DFT results

- Sn2STe in P4/mmm, on the lattice of Ge2STe: PBE near-Fermi-level density of states (DOS, window half-width ≈ 0.2 eV) 0.173 states/eV per atom, mean magnitude of the group velocity on the Fermi surface 5.403 10⁵ m/s
- Co4HfZrSi4 in Cmmm, +3.6% shear strain between [010] and [100]: PW91 near-Fermi-level density of states (DOS, window half-width ≈ 0.2 eV) 0.498 states/eV per atom
- hcp copper: PBE near-Fermi-level density of states (DOS, window half-width ≈ 0.2 eV) 0.336 states/eV per atom, mean magnitude of the group velocity on the Fermi surface 9.841 10⁵ m/s
- cubic trichromium silicide (Cr3Si) in Pm-3n: PBEsol near-Fermi-level density of states (DOS, window half-width ≈ 0.2 eV) 0.655 states/eV per atom
- Pt2Ni2SiGe3 in Pm: RPBE near-Fermi-level density of states (DOS, window half-width ≈ 0.2 eV) 0.360 states/eV per atom
- Pd3Te in Fm-3m: PBEsol near-Fermi-level density of states (DOS, window half-width ≈ 0.2 eV) 0.430 states/eV per atom, mean magnitude of the group velocity on the Fermi surface 6.895 10⁵ m/s
- rhombohedral HfNbSe4 in R-3m, at 6 GPa: LDA near-Fermi-level density of states (DOS, window half-width ≈ 0.2 eV) 0.698 states/eV per atom
- IrCu2Al3 in Cmmm, +3.6% biaxial strain in the (001) plane: PBE near-Fermi-level density of states (DOS, window half-width ≈ 0.2 eV) 0.292 states/eV per atom
- rock-salt scandium monosulphide: PBEsol near-Fermi-level density of states (DOS, window half-width ≈ 0.2 eV) 0.504 states/eV per atom, mean magnitude of the group velocity on the Fermi surface 7.553 10⁵ m/s
- cubic strontium chromium rhenium oxide (Sr2CrReO6) in Fm-3m, +1.2% biaxial strain in the (110) plane: PBEsol (remark: doubtful) near-Fermi-level density of states (DOS, window half-width ≈ 0.2 eV) 0.539 states/eV per atom, elastic strain energy 2.989 meV per atom, average in-plane stress (tensile positive) 3.766 GPa
- MoSe6TaZr, ultrathin sheet: LDA (remark: doubtful) near-Fermi-level density of states (DOS, window half-width ≈ 0.2 eV) 0.612 states/eV per atom
- AgInCuSn in Pm, at 2 GPa: PBEsol+D3(BJ) near-Fermi-level density of states (DOS, window half-width ≈ 0.2 eV) 0.352 states/eV per atom
- beta-cobalt monoaluminide: PBE near-Fermi-level density of states (DOS, window half-width ≈ 0.2 eV) 0.430 states/eV per atom, shear modulus (VRH average) 110.6 GPa, E_Hill 275.0 GPa, elastic stiffness c11 279.8 GPa, elastic stiffness c12 128.6 GPa, elastic stiffness c44 142.6 GPa; vs expt.: Young's modulus 294 GPa (B2)
- rhombohedral C2SnTi in R-3m, at 6 GPa: PBE near-Fermi-level density of states (DOS, window half-width ≈ 0.2 eV) 0.215 states/eV per atom, mean magnitude of the group velocity on the Fermi surface 5.260 10⁵ m/s
- rhombohedral Hf4N5Zr in R-3m: PW91 near-Fermi-level density of states (DOS, window half-width ≈ 0.2 eV) 0.328 states/eV per atom
- TaS2, sheet, +1.5% biaxial strain in its plane: WC near-Fermi-level density of states (DOS, window half-width ≈ 0.2 eV) 0.763 states/eV per atom, elastic strain energy 6.681 meV per atom, mean in-plane stress (σxx + σyy)/2 (negative in compression) 2.327 N/m
- monoclinic AgCu3Pt2 in Pm: revPBE near-Fermi-level density of states (DOS, window half-width ≈ 0.2 eV) 0.360 states/eV per atom
- hexagonal molybdenum monophosphide: PBEsol near-Fermi-level density of states (DOS, window half-width ≈ 0.2 eV) 0.388 states/eV per atom, mean magnitude of the group velocity on the Fermi surface 6.255 10⁵ m/s
- rhombohedral C2TaVW in R3m: PBEsol near-Fermi-level density of states (DOS, window half-width ≈ 0.2 eV) 0.603 states/eV per atom, Drude plasma energy ħω_p averaged over directions 5.576 eV, bare in-plane plasma frequency ωp,ab 5.068 eV, Drude plasma frequency for light polarized along c 6.474 eV, ρ0λ averaged over transport directions 7.913 10⁻¹⁶ Ω m², in-plane ρλ product 8.938 10⁻¹⁶ Ω m²
- rhombohedral HfNSiTi in R3m: PBEsol near-Fermi-level density of states (DOS, window half-width ≈ 0.2 eV) 0.549 states/eV per atom, mean magnitude of the group velocity on the Fermi surface 4.706 10⁵ m/s
- L21 AgAuZn2: PW91 near-Fermi-level density of states (DOS, window half-width ≈ 0.2 eV) 0.244 states/eV per atom, mean magnitude of the group velocity on the Fermi surface 14.11 10⁵ m/s
- B4N3Sb in Pmm2: r2SCAN near-Fermi-level density of states (DOS, window half-width ≈ 0.2 eV) 0.121 states/eV per atom
- Ti2Mo3Ni in P3m1: revPBE near-Fermi-level density of states (DOS, window half-width ≈ 0.2 eV) 1.161 states/eV per atom
- orthorhombic CoFeNiPd in Pmmm: revPBE near-Fermi-level density of states (DOS, window half-width ≈ 0.2 eV) 0.678 states/eV per atom, mean magnitude of the group velocity on the Fermi surface 3.718 10⁵ m/s, spin polarisation of the electronic states near the Fermi level -55.50 %, maximum spin magnetic moment on a single atom 2.924 μ_B
- hexagonal CoCu in P-6m2: LDA near-Fermi-level density of states (DOS, window half-width ≈ 0.2 eV) 1.184 states/eV per atom, mean magnitude of the group velocity on the Fermi surface 2.824 10⁵ m/s, spin polarisation of the electronic states near the Fermi level -67.61 %, maximum spin magnetic moment on a single atom 1.473 μ_B
- YVO3 in Pm-3m: r2SCAN (remark: not the ground state) near-Fermi-level density of states (DOS, window half-width ≈ 0.2 eV) 0.616 states/eV per atom, spin polarisation of the electronic states near the Fermi level 96.46 %, maximum spin magnetic moment on a single atom 1.367 μ_B; vs expt.: YVO3 (low-temperature perovskite phase (below 75 K), Pnma): ordered moment 1.72 μB (single crystal, for V, neutron diffraction magnetic refinement)
- orthorhombic PtSi2Zr in Pmn21, +2.4% biaxial strain in the (010) plane, other dimensions held: PBE near-Fermi-level density of states (DOS, window half-width ≈ 0.2 eV) 0.325 states/eV per atom, elastic strain energy 19.19 meV per atom, average in-plane stress (tensile positive) 7.523 GPa
- C15 Ir2Sc in Fd-3m, +1.6% biaxial strain in the (110) plane, other dimensions held: PW91 near-Fermi-level density of states (DOS, window half-width ≈ 0.2 eV) 0.687 states/eV per atom
- Co5Pt2Cu in P3m1, +1.5% biaxial strain in the (0001) plane: r2SCAN near-Fermi-level density of states (DOS, window half-width ≈ 0.2 eV) 0.847 states/eV per atom, spin polarisation of the electronic states near the Fermi level -65.94 %, maximum spin magnetic moment on a single atom 2.083 μ_B
- TaMoC2 in P4/mmm: PBE near-Fermi-level density of states (DOS, window half-width ≈ 0.2 eV) 0.472 states/eV per atom, mean magnitude of the group velocity on the Fermi surface 6.733 10⁵ m/s
- rhombohedral BiFe2O6Ti in R3, -2% biaxial strain in the (0001) plane: PBEsol near-Fermi-level density of states (DOS, window half-width ≈ 0.2 eV) 0.770 states/eV per atom, spin polarisation of the electronic states near the Fermi level 11.89 %, maximum spin magnetic moment on a single atom 3.519 μ_B, elastic strain energy 7.214 meV per atom, average in-plane stress (tensile positive) -5.072 GPa
- hexagonal MoReSe4 in P-6m2, at 1 GPa: SCAN near-Fermi-level density of states (DOS, window half-width ≈ 0.2 eV) 0.478 states/eV per atom